{"formula": "3R-NbS₂", "case": "uniaxial [11-20] strain of +3%, laterally clamped", "xc": "TASK", "average band velocity magnitude at EF [10⁵ m/s]": 2.131}
{"formula": "ErAgPb", "sg": "P-62m", "xc": "WC", "mean density of states in a window of roughly ±0.2 eV centred on EF [states/eV per atom]": 6.198, "spin polarization P close to the Fermi level [%]": -92.93, "max. atomic spin moment ms [Bohr magnetons]": 2.440}
{"formula": "Y₂Ni₃", "sg": "#64", "xc": "HSE06", "calculated VBM–CBM gap [eV]": 0.00}
{"formula": "Mo₂IrCo₅", "sg": "#38", "xc": "PBEsol", "R at 589 nm [%]": 65.91, "refractive index n (λ = 193 nm)": 1.017}
{"formula": "A15 Ta₃Au", "sg": "#223", "xc": "PBEsol", "atomic volume [A^3/atom]": 17.3, "observed": "volume 17.78 Å³/atom (diffraction)"}
{"formula": "ScHfTaO₆", "sg": "#163", "case": "ε_biax = -0.75% in the (0001) plane", "xc": "HSE06+BSE", "lowest direct exciton binding energy [eV]": 0.594, "first bright exciton energy EX [eV]": 4.833, "real part of the complex refractive index at 589 nm with excitonic effects": 2.248}
{"formula": "HgZn₃Se₂Te₂", "sg": "#25", "xc": "HSE06", "calculated VBM–CBM gap [eV]": 1.26}
{"formula": "C₂CuN₂Se₂", "sg": "#12", "case": "under 0.5 GPa pressure", "xc": "MS-PBEl", "mean density of states in a window of roughly ±0.2 eV centred on EF [states/eV per atom]": 0.217, "spin polarization P close to the Fermi level [%]": -18.34, "max. atomic spin moment ms [Bohr magnetons]": 0.259}